Computed values

HSE06@PBE predicts that aluminium tantalate (Cmmm) has a calculated band gap of 3.8 eV. optB86b-vdW predicts that NaLiSe2 (P63/mmc) (on the lattice of NaLiS2) has a directionally averaged hole effective mass (harmonic mean) of 0.579 mₑ. rev-vdW-DF2 predicts that ordered Ge₀.₂Si₀.₈C (R3m) has a mean atomic volume of 11 Å3/atom. TPSS gives Ni₂Cu (I4/mmm) an electronic DOS in a window of about ±0.2 eV centered on the Fermi energy of 1.265 states/eV per atom, a Fermi-surface average of vF of 2.463 10⁵ m/s, a spin polarization P close to the Fermi level of -69.94 % and a largest local spin magnetic moment μ_spin of 0.490 μ_B. PBEsol predicts that InBN2 (P3m1) has a mass per unit volume of 6.133 g/cc, an avg. NN distance rNN of 1.704 Å, an a-axis lattice constant of 3.041 Å, a lattice constant c of 5.195 Å and an avg. 1NN shell distance (N site) of 1.740 Å. EAM (force field) predicts that iron platinum (R-3m) has a mean atomic volume of 13 Å3/atom. Experimentally, FePt (P4/mmm) has a volume of 13.70 Å³/atom (diffraction). PBE predicts that KSrI3 (Pm-3m) (at 1.5 GPa) has a mean atomic volume of 49 Å3/atom. PBEsol+D3 predicts that GaBAs2 (R3m) has a lowest optical-branch frequency at the BZ center (negative for an imaginary mode) of 79.13 1/cm.